First-principles data

Al$_3$Y$_5$O$_{12}$ (P-1, no. 2) / GGA-PBE / volume 11.5 Å³ per atom
Si$_7$C (P3m1, no. 156), -0.8% axial strain in the [11-20] direction / PET-MAD-S 1.6 (machine-learned potential) / volume 17.5 Å³ per atom
NbN (Fm-3m, no. 225), external pressure of 9 GPa / GGA-PBEsol / volume 10.3 Å³ per atom [lab value: NbN (Fm-3m) at ambient pressure: volume = 10.47 Å³/atom (diffraction)]
TiVSi4 (Amm2) / GGA-PBE / volume 13.8 Å³ per atom
ordered Si$_{0.5}$Ge$_{0.5}$ (Pmm2, no. 25), ε$_{biax}$ = +2.4% in the (001) plane / vdW-DF / volume 24.1 Å³ per atom
ordered PbSe$_{0.125}$Te$_{0.875}$ (C2/m, no. 12), +1.6% axial strain in the [010] direction / DFT-LDA / volume 31.6 Å³ per atom
InGa2PAs2 (P3m1), -2.4% uniaxial strain along [1-100] / CHGNet 0.3.0 (machine-learned potential) / volume 24.2 Å³ per atom
TaNbN2 (P-6m2) / PET-MAD-S 1.6 (machine-learned potential) / volume 10.6 Å³ per atom